First-principles data

DFT (r2SCAN) run on SrGe4O9 [P321] finished: electronic permittivity by r2SCAN = 3.21
r2SCAN, of the electrons alone, at long wavelengths run on hafnon (HfSiO4) finished: birefringence = 0.053, refractive index = 1.924
derived from AMSET without the carriers' screening of phonons (r2SCAN's bands fitted to HSE06's, with spin-orbit coupling), and from the phonons' Boltzmann equation (r2SCAN+rVV10) run on ScSI [Pmmn] finished: peak figure of merit with electrons at 600 K for the lattice scaled from 300 K = 0.337
hybrid DFT (HSE06) run on orthorhombic Ca2ZnTe2S [Cmc21] finished: computed band gap = 2.69 eV
r2SCAN+rVV10 run on tetragonal Hg2GeSe4 [I-4] finished: shear modulus = 18 GPa, Young's modulus = 47 GPa
r2SCAN+rVV10 run on orthorhombic BaSI [Immm] finished: net moment = 0.00 μB per atom
r2SCAN+U run on monoclinic MnVSbO6 [P21/c] finished: shear modulus = 69 GPa, Young's modulus = 175 GPa
r2SCAN, with independent particles run on tetragonal Au3Pb [I4/mmm] finished: film's extinction coefficient k at 193 nm = 1.80, film's refractive index n at 193 nm = 1.14
r2SCAN+rVV10 run on (102) orthorhombic Li5PSe4Cl2 surface [Amm2] finished: surface energy = 0.38 J/m²
DFT (r2SCAN) run on (111) orthorhombic Zr2CuGe4 surface [Cmcm] finished: surface energy = 1.54 J/m²
r2SCAN+U run on monoclinic NaCuO2 [C2/m] finished: volume = 11.3 Å³ per atom [lab value: volume = 11.44 Å³/atom (diffraction)]
r2SCAN+rVV10 run on cubic Sr3B2N4 [Pm-3m] finished: shear modulus = 39 GPa, Young's modulus = 100 GPa
DFT (r2SCAN) run on rhombohedral CuGePS [R3m] finished: width of the hyperbolic range of photon energy = 0.00 eV, chroma C* = 5, lightness L* = 64, redness a* = -1, yellowness b* = -5, share of sunlight that a flat surface absorbs = 66 %
DFT (r2SCAN) run on Ti5Ru [P4/mmm] finished: energy of formation = -0.23 eV per atom
DD-RSH-CAM with spin-orbit coupling run on rhombohedral InSbF6 [R-3] finished: computed band gap = 5.65 eV
r2SCAN+rVV10 run on Al2CS [I-42d] finished: density = 2.69 g/cm³, energy above competing phases = -24 meV/atom, cohesive energy = 5.29 eV/atom